Compound & Space group & System & Theory & Remark & Result & expt. \\
\hline
MgNb$_2$Ir$_3$ & P4/mmm, no. 123 & - & mBEEF & - & volume 15.2 Å³/atom & - \\
Rh$_2$Cu$_3$ & I4/mmm, no. 139 & - & r²SCAN+rVV10 & - & calculated band gap 0.00 eV & - \\
α-SnS & Pnma & - & r2SCAN & - & lowest optical phonon at the zone centre (negative if imaginary) 39.00 cm⁻¹; mean lattice thermal conductivity at 300 K 2.655 W/(m K); mean lattice thermal conductivity at 300 K with a single isotope of each element 2.727 W/(m K) & thermal conductivity = 1.23 W/(m K) (polycrystal, 295 K, less the electrons' part, laser flash) \\
MgPdO$_3$ & R-3, no. 148 & - & PET-OMat-S (machine-learned potential) & - & shear modulus (Hill average) 73.07 GPa; Young's modulus (Hill average) 189.1 GPa; elastic constant C11 268.9 GPa; elastic constant C12 115.1 GPa; elastic constant C13 103.1 GPa; elastic constant C33 208.1 GPa & - \\
V5Mo & P-3m1 & +2.4% biaxial strain in the (0001) plane, other dimensions held & PET-OMAD-S (machine-learned potential) & - & energy relative to the unstrained cell 16.93 meV/atom; mean in-plane stress, positive in tension 8.143 GPa & - \\
Al$_3$PAs$_2$ & Imm2, no. 44 & under biaxial strain of +3% in the (001) plane, other dimensions fixed & PET-OMat-S (machine-learned potential) & - & energy relative to the unstrained cell 19.47 meV/atom; mean in-plane stress, positive in tension 4.319 GPa & - \\
LaSc$_2$F$_3$At$_6$ & Cm, no. 8 & - & HSE06+D3(BJ) & doubtful & mean electron effective mass 0.75 m_e & - \\
Hf4PtCo & P4/mmm & - & PBEsol & - & formation energy -0.48 eV/atom & - \\
BeHg3S2Se2 & Fmm2 & - & r²SCANh & - & calculated band gap 1.06 eV & - \\
Fr$_2$MnI$_2$Cl$_4$ & I4/mmm, no. 139 & - & HSE06 & - & formation energy -1.40 eV/atom & - \\
Fe4Pd3Pt & C222 & - & r2SCAN & - & mean distance from Pd to its 12 nearest neighbours 2.694 Å & - \\
Mg$_2$CuAl & Amm2, no. 38 & - & PBEsol & - & bulk modulus 62 GPa & - \\
ordered SnS$_{0.2}$Te$_{0.8}$ & C2/m, no. 12 & - & PBEsol & - & formation energy -0.31 eV/atom & - \\
Rh2Pd3 & I4/mmm & - & PBEsol & - & formation energy 0.09 eV/atom & - \\
Cs2LiIrCl6 & Fm-3m & - & r2SCAN & - & formation energy -1.64 eV/atom & - \\
BaSrMgMoO$_6$ & F-43m, no. 216 & - & HSE06 & - & mean electron effective mass 1.06 m_e & - \\
BeZnS$_2$ & Pmc2$_1$, no. 26 & - & PBEsol & without LO-TO splitting & highest zone-center phonon frequency 582 cm-1 & - \\
YAgSi & P-6m2, no. 187 & - & SevenNet-l3i5 (machine-learned potential) & without LO-TO splitting & highest zone-center phonon frequency 248 cm-1 & - \\
wurtzite AlAs & P63mc & - & PET-OMat-S+D3(BJ) (machine-learned potential) & - & mean lattice thermal conductivity at 300 K 62.90 W/(m K); lattice thermal conductivity across the c axis at 300 K 62.18 W/(m K); lattice thermal conductivity along the c axis at 300 K 64.35 W/(m K); mean lattice thermal conductivity at 300 K with a single isotope of each element 62.90 W/(m K) & AlAs (F-43m): thermal conductivity = 0.8 W/(cm K), or 80 W/(m K) (300 K); AlAs (zincblende, F-43m): thermal conductivity = 0.91 W/(cm K) (300 K) \\
In2GeS & R-3m & on the lattice of In2SiS & HSE06 & - & calculated band gap 0.00 eV & - \\
ZrGa$_2$Si & P4/mmm, no. 123 & lattice parameters set to ZrGa$_2$Al values & LDA & - & density of states within about 0.2 eV of the Fermi level 0.500 states/eV per atom & - \\
Sr2In3Sn & Cm & - & AM05 & doubtful: it includes the strain energy of another functional's geometry & formation energy -0.47 eV/atom & - \\
Li$_2$HgSiSe$_4$ & I-4, no. 82 & - & r²SCAN50 & - & calculated smallest direct gap 5.482 eV & - \\
InAl$_3$N$_2$As$_2$ & P3m1, no. 156 & - & HSE12s & - & elastic constant C33 222.1 GPa; elastic constant C44 44.14 GPa; Poisson's ratio (Hill average) 0.312; Vickers hardness (empirical estimate) 6.981 GPa; longitudinal speed of sound in a polycrystal 6.155 km/s; transverse speed of sound in a polycrystal 3.215 km/s & - \\